Calculated properties

formula & symmetry & case & expt. & functional & remark & result \\
\hline
TiNiCuAl & F-43m & +0.5% biaxial strain in the (001) plane & - & MACE-MPA-0 (machine-learned potential) & - & energy relative to the unstrained structure 0.281 meV atom⁻¹; mean in-plane stress (negative in compression) 0.689 GPa \\
Hf₂N₂S & P3̄m1, no. 164 & - & - & PET-OMAD-S (machine-learned potential) & without LO-TO splitting & ω_max(Γ) 617 cm^-1 \\
Mn₂LaGe₂N & Cmmm, no. 65 & -1% biaxial strain in the (001) plane & - & PBEsol & - & calculated bandgap 0.00 eV \\
scheelite-type ZnSrF₄ & - & - & volume = 14.42 Å³/atom (diffraction) & r2SCAN & - & volume per atom 14.4 Å³ per atom \\